Calculated properties

At the SevenNet-0 (machine-learned potential) level, a 2D sheet of ZrSnSe4 [No. 12] (1-layer) (remark: doubtful: it includes the strain energy of another functional's geometry) shows an energy of formation of -0.86 eV/atom.
At the MEAM (force field) level, PtCu6 [No. 12] (remark: without LO-TO splitting) shows a top optical phonon of 210 cm-1.
According to LDA, the (110) surface of L10 MnGa [P4/mmm] (11.3 Å film) has a work function of 4.69 eV.
At the GGA-PBE level, Nb-site W in A15 Nb3Ga [No. 223] (1-in-24 replacement) shows a substitution energy of 0.42 eV.
At the GGA-PBEsol level, ordered Al0.75In0.25 [No. 221] shows a density of 4.388 g/cm³, a mean distance to the nearest neighbour of 2.970 Å, a lattice constant a of 4.200 Å, a mean distance from Al to its 12 nearest neighbours of 2.970 Å and a mean distance from In to its 12 nearest neighbours of 2.970 Å.
At the HSE level, a (001)-oriented CsI3 surface [No. 62] (10.5 Å thick layer) shows a calculated band gap of 2.82 eV. When bulk CsI3 (Pnma) is measured, the band gap is 1.79 eV (single crystal).
According to LAK, a (001)-oriented orthorhombic perovskite CdSnO3 surface (11.1 Å thick layer) (remark: doubtful: it includes the strain energy of another functional's geometry) has a surface energy of 1.37 J/m2.
At the GGA-PBEsol level, TiSe [Pnma] shows a lattice constant a of 6.404 Å, a lattice constant b of 3.409 Å, a lattice constant c of 6.174 Å, a density of 6.251 g/cm³, a mean distance to the nearest neighbour of 2.514 Å and a shortest distance between two atoms of 2.514 Å. Experimentally, it has a = 6.462, b = 3.494, c = 6.222 Å (diffraction, on the paper's own axes).
According to HSE06@PBE, a 2D sheet of Sn3S5Se [No. 146] (2L) (remark: doubtful) has an ionization energy of 7.17 eV.
At the WC level, a neutral N monovacancy in alpha-LiH2N [No. 82] (32-atom cell, μi = μi(pure element)) (remark: doubtful: it includes the strain energy of another functional's geometry) shows a defect formation energy of 3.10 eV.
At the r²SCAN level, ordered Sn0.25Si0.75 [No. 31] shows a lattice constant a of 4.036 Å, a lattice constant b of 8.097 Å, a lattice constant c of 5.713 Å, a density of 3.610 g/cm³, a mean distance to the nearest neighbour of 2.404 Å and a shortest distance between two atoms other than H of 2.346 Å.
At the BLYP level, RuCuAl4 [R-3m] shows a density of states within about 0.4 eV of the Fermi level of 0.388 states/eV per atom.